First-principles data

HSE06 predicts that B incorporated on the S sublattice (B_{S}) (6-fold site) in V3S4 in P63/m (1 in 16) has a DOS near EF (about ±0.4 eV) of 0.268 states/eV per atom.
MACE-MPA-0 (machine-learned potential) gives Be incorporated on the In sublattice (Be_{In}) in InTe in Fm-3m (1 in 16) an energy of substitution of 0.88 eV.
r2SCAN gives Sc3Pd4Ag in R-3m a DOS near EF (about ±0.4 eV) of 0.566 states/eV per atom.
r2SCAN+SOC gives the neutral Mg vacancy (V_{Mg}) (next to 10 Mg and 2 Nb) in Mg14NbBi in P-6m2 (48-atom cell, from the pure elements) (remark: doubtful: it includes the strain energy of another functional's geometry) an E_form of 1.44 eV.
PBEsol gives YScO4 in Cm an average volume per atom of 11.6 Å^3/atom.
r2SCAN+rVV10 gives Ti2MnSe6 in C2/m an average distance from Se to its 3 nearest neighbors of 2.529 Å.
MS-B86bl gives TaWMoSi6 in I4mm a DOS near EF (about ±0.2 eV) of 0.192 states/eV per atom.
WC gives a MnTiF6(0 0 1) slab in Fm-3m (15.8 Å film) a VBM depth below vacuum of 6.47 eV.
PBEsol gives a RhPt(1 0 0) slab in P4/nmm (10.9 Å film) a DOS near EF (about ±0.2 eV) of 1.775 states/eV per atom.
HLE17 predicts that Pb3S2I2 in C2/m has a theoretical band gap of 2.29 eV.
r2SCAN predicts that S incorporated on the Cl sublattice (S_{Cl}) in LiH3N3C3O3Cl in R3m (1 in 4) has a total spin magnetic moment of the cell of 1 Bohr magnetons and a highest spin moment of any atom of 0.518 Bohr magnetons.
N12-SX predicts that a LuHOSe(1 0 0) slab in P21/m (15.2 Å film) has a theoretical direct band gap of 3.684 eV.
optB86b-vdW gives Ge2SnTe4 in C2/m (remark: doubtful: it includes the strain energy of another functional's geometry) an E_f of -0.09 eV atom⁻¹.
PBEsol predicts that a CePd2Si2(1 0 0) slab in I4/mmm (4.1 Å film) has a nearest-neighbor distance averaged over all atoms of 2.491 Å, a film thickness t from the outermost nuclear positions of 2.285 Å and a shortest nearest-neighbor distance of 2.391 Å.
PBEsol predicts that SbTeSe in C2/m has a theoretical HOMO-LUMO gap of 0.000 eV.
HISS gives a neutral Al-on-In antisite (site 2 of 3) in In3Al2P5 in Cm (30-atom cell) a theoretical widest DOS gap near the Fermi level EF of 2.531 eV and a theoretical HOMO-LUMO gap of 2.531 eV. In experiments on In3Al2P5 (alloy, P63mc), the band gap is 2.23 eV (nanostructure, 300 K, photoluminescence).